{"compound": "FeRh3", "space_group": "P6_3/mmc", "method": "TM", "remark": "not the ground state", "magnetization M [Bohr magnetons per atom]": 0.90}
{"compound": "ZrRuFeGe", "space_group": "F-43m", "method": "r2SCAN meta-GGA", "density ρ [g/cc]": 9.255, "⟨d_NN⟩ [Å]": 2.654, "lattice constant a [Å]": 6.129, "average distance from the Zr site to its 8 nearest neighbors [Å]": 2.654}
{"compound": "SbNi7O12", "space_group": "Cm", "method": "PBE+U", "lattice constant a [Å]": 10.32, "b-axis length [Å]": 7.287, "lattice constant c [Å]": 7.363, "cell angle beta (conventional cell) [degrees]": 134.0}
{"compound": "Ni5Cu", "space_group": "P-6m2", "method": "MS-PBEl", "density of states N(E) averaged over approximately E_F ± 0.2 eV [states/eV per atom]": 0.947, "near-E_F spin polarization [%]": -66.94, "highest spin moment of any atom [Bohr magnetons]": 0.803}
{"compound": "CuOF", "space_group": "Pna2_1", "method": "r2SCAN meta-GGA", "density of states N(E) averaged over approximately E_F ± 0.4 eV [states/eV per atom]": 0.384, "near-E_F spin polarization [%]": -20.79, "highest spin moment of any atom [Bohr magnetons]": 0.926}
{"compound": "ZnO", "space_group": "P3m1", "system": "-1.2% [11-20] uniaxial strain", "method": "DFT (PBEsol)", "strong optical absorption onset E_onset at 10 μm⁻¹ [eV]": 2.534, "reflectance (589 nm) [%]": 13.98, "index of refraction at 589 nm": 2.096, "k (589 nm)": 0.401, "index of refraction at 193 nm": 2.071, "k (193 nm)": 0.614, "expt.": "unstrained ZnO (wurtzite, P63mc): refractive index 2.008 (one of two listed values)"}
{"compound": "LaCeCu2Si2", "space_group": "P-6m2", "method": "MACE-MPA-0 (machine-learned potential)", "volume [Å^3/atom]": 20.7}
{"compound": "Cu2SrSnSe4", "space_group": "I-42m", "method": "WC", "remark": "doubtful: it relaxed to a cell whose proportions differ from the given one's by over 8%", "ΔE_f [eV atom⁻¹]": -0.63}
{"compound": "wolframite InTaO4", "system": "(010) in-plane biaxial strain of +2%, no out-of-plane cell relaxation", "method": "HSE06 hybrid DFT", "theoretical electronic band gap [eV]": 4.99}
{"compound": "C14H8O2", "space_group": "P2_1/c", "system": "1 GPa", "method": "HSE06+D3", "theoretical minimum direct energy gap [eV]": 3.416}
{"compound": "CaRhPtSi2", "space_group": "I-4m2", "method": "SevenNet-l3i5 (machine-learned potential)", "volume [Å^3/atom]": 17.3}
{"compound": "C6H4Br2O2Se", "space_group": "Pc", "method": "DFT-LDA", "remark": "doubtful", "electron effective mass [m_e]": 0.89}
{"compound": "RbAg3S2", "space_group": "C2/m", "method": "AM05", "volume [Å^3/atom]": 22.7, "expt.": "volume 23.08 Å³/atom (diffraction)"}
{"compound": "Cu2GaMnSe4", "space_group": "C2", "method": "SOGGA11", "magnetization M [Bohr magnetons per atom]": 0.50}
{"compound": "FeWP2", "space_group": "P-6m2", "method": "DFT (PBEsol)", "remark": "doubtful: the average over energy may be far from the value at the Fermi level itself, and can even change the other way", "density of states N(E) averaged over approximately E_F ± 0.4 eV [states/eV per atom]": 0.601}
{"compound": "TiMnO3", "space_group": "R3c", "system": "(0001) in-plane biaxial strain of -0.8%", "method": "DFT (PBEsol)", "volume [Å^3/atom]": 10.4, "expt.": "unstrained TiMnO3 (R-3): volume 10.89 Å³/atom (diffraction)"}
{"compound": "Ca4Pt4AlCd", "space_group": "Pmmm", "method": "r2SCAN meta-GGA", "remark": "doubtful", "density of states N(E) averaged over approximately E_F ± 0.2 eV [states/eV per atom]": 0.340}
{"compound": "BiAt3", "space_group": "R-3", "method": "PET-MAD-S 1.6+D3(BJ) (machine-learned potential)", "ΔE_f [eV atom⁻¹]": -0.52}
{"compound": "InSeBr", "space_group": "P2_1/m", "method": "SCAN", "harmonic mean of the directional hole effective masses [m_e]": 1.063}
{"compound": "FrRbMnF5", "space_group": "Pmmm", "method": "HSE06 hybrid DFT", "transverse sound velocity v_t of the polycrystalline aggregate [km s⁻¹]": 1.568, "Debye temperature (elastic) [K]": 187.0}
{"compound": "CsCrSb2S7", "space_group": "C2", "system": "uud spin arrangement", "method": "PBEsol+U", "magnetization M [Bohr magnetons per atom]": 0.09}
{"compound": "MoReS3Se", "space_group": "P3m1", "method": "DFT-LDA", "theoretical electronic band gap [eV]": 0.00}
{"compound": "Nb2PtCo3", "space_group": "R-3m", "method": "RPA@r2SCAN", "ΔE_f [eV atom⁻¹]": -0.20}
{"compound": "Sr2TaNbN2O4", "space_group": "P4cc", "system": "at 2.5 GPa", "method": "HSE06 hybrid DFT", "(V − V_0)/V_0 [%]": -1.862}